Computed values

DFT (r2SCAN) run on SiGe3 (I-42d) finished: volume = 22.0 Å³/atom
r²SCAN-L run on NaAg2Tl3S6 (C2/m) finished: volume = 21.5 Å³/atom
DFT (r2SCAN) run on Ba2Lu2O5 (C2/m) finished: volume = 17.9 Å³/atom
AM05 run on rhombohedral Sb (R-3m) finished: volume = 30.1 Å³/atom [measured: volume 30.20 Å³/atom (diffraction)]
DFT (r2SCAN) run on SrAuP (P213) finished: volume = 24.2 Å³/atom
SevenNet-l3i5 (machine-learned potential) run on GdAl2Si2 (P-3m1) finished: volume = 20.4 Å³/atom [measured: volume 20.26 Å³/atom (diffraction)]
DFT (PBEsol) run on Fe4NiPt3 (I4/mmm) finished: volume = 12.8 Å³/atom
DFT (PBEsol) run on Na4SnSe4 (P-421c) finished: volume = 26.6 Å³/atom
DFT (r2SCAN) run on V2TiO5 (Cmcm) finished: volume = 11.3 Å³/atom
hybrid DFT (HSE06) run on V2In (I4/mmm) finished: volume = 15.7 Å³/atom
DFT (r2SCAN) run on AlGaSiO5 (Cmc21) finished: volume = 9.6 Å³/atom
DFT (r2SCAN) run on MgTlO6I (P312) finished: volume = 12.1 Å³/atom
DFT (r2SCAN) run on Ir2CoNiRh2Al8 (Imm2) finished: volume = 14.2 Å³/atom
DFT (PBEsol) run on PtCu6 (R-3) finished: volume = 11.9 Å³/atom
PET-OMAD-S (machine-learned potential) run on SrAgCu (P-6m2) finished: volume = 23.5 Å³/atom
hybrid DFT (HSE06) run on RuSeTe (P213) finished: volume = 19.6 Å³/atom
PBEsol+U run on MgSiSbAs (I212121) finished: volume = 26.5 Å³/atom
DFT (r2SCAN) run on Mg3CdSn2O8 (Pm) finished: volume = 11.6 Å³/atom
PET-MAD-S 1.6 (machine-learned potential) run on W3P2N (R32) finished: volume = 13.0 Å³/atom
HISS run on rocksalt SnSe (Fm-3m) finished: volume = 27.0 Å³/atom [measured: volume 27.27 Å³/atom (diffraction)]
DFT (PBEsol) run on SrCaAl2O5 (Cm) finished: volume = 11.8 Å³/atom
PET-OMat-S+D3(BJ) (machine-learned potential) run on α-As2Te3 finished: volume = 27.6 Å³/atom [measured: volume 28.25 Å³/atom (diffraction)]
DFT (r2SCAN) run on MgPb3S3Se (Cm) finished: volume = 25.2 Å³/atom
r²SCAN+D3(BJ) run on Ta2W2MoS10 (Cm) finished: volume = 18.4 Å³/atom
MACE-MPA-0 (machine-learned potential) run on ScHfRuCo (P4mm) finished: volume = 16.3 Å³/atom
DFT (r2SCAN) run on HfGe2BiO8 (I-4m2) finished: volume = 12.4 Å³/atom
DFT (PBEsol) run on BaSrW2O8 (I-4m2) finished: volume = 17.8 Å³/atom
MACE-MPA-0 (machine-learned potential) run on Ir3Rh3Pt (R-3) finished: volume = 14.4 Å³/atom
DFT (r2SCAN) run on Y2HfO5 (Cmcm) finished: volume = 15.4 Å³/atom
DFT (r2SCAN) run on Hf3Ti2N5 (I4/mmm) finished: volume = 10.9 Å³/atom
hybrid DFT (HSE06) run on Ga2Al2PSb3 (Pmm2) finished: volume = 26.7 Å³/atom
DFT (PBEsol) run on TaRhP (Pnma) finished: volume = 13.9 Å³/atom